At the DFT (r2SCAN) level, Ca3AlGe2 (Pnma, no. 62) shows an atomic volume of 26.0 Å3/atom.
According to DFT (r2SCAN), NaAlOSe (Pmc21) has an atomic volume of 19.5 Å3/atom.
According to DFT (r2SCAN), RaAgF6 (R-3m) has an atomic volume of 15.6 Å3/atom.
According to DFT (r2SCAN), Sc2Pd2Ga3 (C2/m, no. 12) has an atomic volume of 17.1 Å3/atom.
At the r²SCAN+rVV10 level, CuSnGeTe3 (P2_1/m, no. 11) shows an atomic volume of 27.1 Å3/atom.
At the DFT (r2SCAN) level, Ir2TiSn (I4/mmm, no. 139) shows an atomic volume of 15.7 Å3/atom.
According to r²SCAN+rVV10, Tl2Mn2TiTe6 (C2/m, no. 12) has an atomic volume of 30.0 Å3/atom.
At the r²SCAN+rVV10 level, RbSb2S4 (P-1, no. 2) shows an atomic volume of 26.9 Å3/atom.
According to DFT (r2SCAN), BaSrGdNbO6 (P-1, no. 2) has an atomic volume of 14.9 Å3/atom.
At the DFT (r2SCAN) level, SrRh4P2 (P4_2/mnm, no. 136) shows an atomic volume of 15.6 Å3/atom.
According to r²SCAN+rVV10, SrAuBi (P6_3/mmc, no. 194) has an atomic volume of 29.3 Å3/atom. Experimentally, SrAuBi (P63/mmc) has a volume of 28.80 Å³/atom (diffraction).
At the DFT (r2SCAN) level, Cu2Au8In (C2/m, no. 12) shows an atomic volume of 16.8 Å3/atom.
At the DFT (r2SCAN) level, SrAuIn3 (I4mm, no. 107) shows an atomic volume of 26.4 Å3/atom.
At the r²SCAN+U level, LiCrSnF6 (P312, no. 149) shows an atomic volume of 13.2 Å3/atom.
At the r²SCAN+U level, NiV3(PO4)4 (Pm) shows an atomic volume of 11.3 Å3/atom.
According to DFT (r2SCAN), SrAu2Ga2 (I4/mmm) has an atomic volume of 21.6 Å3/atom.
At the r²SCAN+rVV10 level, Rb2Cu2ThSe4 (C2/m, no. 12) shows an atomic volume of 26.6 Å3/atom.
According to DFT (r2SCAN), Na4In3AlS8 (R-3m) has an atomic volume of 20.3 Å3/atom.
According to DFT (r2SCAN), Hf2CoSi2 (C2/m, no. 12) has an atomic volume of 15.4 Å3/atom.
According to DFT (r2SCAN), TiPdPtCu (F-43m, no. 216) has an atomic volume of 14.3 Å3/atom.
According to DFT (r2SCAN), Ba2Zn3In5 (Ibam) has an atomic volume of 26.5 Å3/atom.
According to DFT (r2SCAN), CsRbMgF4 (I4mm, no. 107) has an atomic volume of 17.4 Å3/atom.
At the DFT (r2SCAN) level, RbRuTeO6 (P312, no. 149) shows an atomic volume of 16.6 Å3/atom.
According to DFT (r2SCAN), Ca3LaPd2 (Pmc2_1, no. 26) has an atomic volume of 27.8 Å3/atom.